Computed values

Calculations on Hg2SSe in P4/mmm with rVV10 yield a lowest optical phonon at the zone centre (negative if imaginary) of 35.11 cm⁻¹. With DFT (PBE), we obtain for orthorhombic PtSi in Pnma (+1% biaxial strain in the (001) plane) a longest distance from Si to its first shell of neighbours of 2.917 Å and a strain normal to the (001) plane of -0.904 %. With PBE+U, we obtain for SrCaHf<sub>2</sub>O<sub>6</sub> in Cmmm, #65 an electron effective mass of 0.53 electron masses. With PBE+D3(BJ), we obtain for MgCd3S2Se2 in Amm2 a theoretical smallest direct gap of 1.188 eV. Calculations on ordered Si<sub>0.25</sub>Ge<sub>0.75</sub>C in P-43m, #215 ((111) plane strained biaxially by -3%) with DFT-LDA yield a volume of 10.8 Å³ per atom. With DFT (PBE), we obtain for HgCdSe2 in P3m1 (on the lattice of HgZnSe2) (remark: without LO-TO splitting) a highest zone-center phonon of 205 cm⁻¹. With PBE+U, we obtain for Eu<sub>2</sub>Cu<sub>3</sub>P<sub>4</sub> in Ibam, #72 a volume of 18.2 Å³ per atom. Calculations on PbLaAl2O6 in R32 with DFT (PBE) (remark: doubtful: it includes the strain energy of another functional's geometry) yield a formation energy of -2.49 eV per atom. Measurements on HfO2 (P21/c) at ambient pressure find a volume of 11.53 Å³/atom (diffraction). With SevenNet-l3i5 (machine-learned potential), we obtain for m-HfO<sub>2</sub> (at 6 GPa) a volume of 11.3 Å³ per atom. With DFT (PBEsol), we obtain for CsLiNiF<sub>6</sub> in F-43m, #216 a lowest optical phonon at the zone centre (negative if imaginary) of -197.5 cm⁻¹. With DFT-LDA, we obtain for NaGaF<sub>4</sub> in R-3m, #166 a lowest optical phonon at the zone centre (negative if imaginary) of 111.5 cm⁻¹. With PET-OMat-S (machine-learned potential), we obtain for Sc<sub>2</sub>In<sub>2</sub>AlN<sub>5</sub> in R3m, #160 (remark: without LO-TO splitting) a highest zone-center phonon of 642 cm⁻¹. Experiment gives Si0.5Ge0.5 (diamond-type random alloy, Fd-3m) a highest zone-centre phonon of 490 cm⁻¹ (film, 300 K, Raman scattering). With GFN1-xTB (tight binding), we obtain for zinc blende Si<sub>0.5</sub>Ge<sub>0.5</sub> in F-43m, #216 ((110) plane strained biaxially by +2.4%) (remark: without LO-TO splitting) a highest zone-center phonon of 321 cm⁻¹. With DFT (r2SCAN), we obtain for a sheet of VTe2 a magnetic moment of 0.46 μB per atom. Calculations on HfSnO<sub>4</sub> in P-4m2, #115 with GW (G0W0 from PBE) yield a theoretical band gap of 2.91 eV. In the lab, unstrained Sb2SeTe2 (rhombohedral tetradymite-type, R-3m) shows a highest zone-centre phonon of 168 cm⁻¹ (300 K, polarised micro-Raman). Calculations on tetradymite-type Sb<sub>2</sub>SeTe<sub>2</sub> ((0001) plane strained biaxially by +0.8%) with PET-OMAD-S+D3(BJ) (machine-learned potential) (remark: without LO-TO splitting) yield a highest zone-center phonon of 173 cm⁻¹. Calculations on SbAs<sub>7</sub> in Pm, #6 with PBE+D3(BJ) yield a volume of 22.0 Å³ per atom. Calculations on Ta2NbCo9 in P4/mmm (+1.5% uniaxial strain along [110]) with DFT-LDA yield a volume of 11.4 Å³ per atom. Calculations on InGa<sub>5</sub>As<sub>3</sub>Sb<sub>3</sub> in Cm, #8 with rSCAN (remark: doubtful: it includes the strain energy of another functional's geometry) yield a formation energy of -0.29 eV per atom. Calculations on CaHfCd<sub>4</sub>Sb<sub>4</sub> in P2/m, #10 with DFT (PBEsol) yield a formation energy of -0.19 eV per atom. Calculations on gamma-CuBr in F-43m, #216 ((111) plane strained biaxially by +1%) with GFN1-xTB (tight binding) yield a lowest optical phonon at the zone centre (negative if imaginary) of 164.6 cm⁻¹. Calculations on W<sub>3</sub>MoS<sub>6</sub>Se<sub>2</sub> in P3m1, #156 (uniaxial strain ε = +1.5% along [11-20]) with PBE+D3(BJ) yield an electron effective mass of 0.65 electron masses. Calculations on a 2D form of ZrTe<sub>2</sub> with MS2 yield a theoretical band gap of 0.00 eV. With MACE-MPA-0 (machine-learned potential), we obtain for ScGa<sub>2</sub>AlN<sub>4</sub> in Cmm2, #35 a formation energy of -0.76 eV per atom.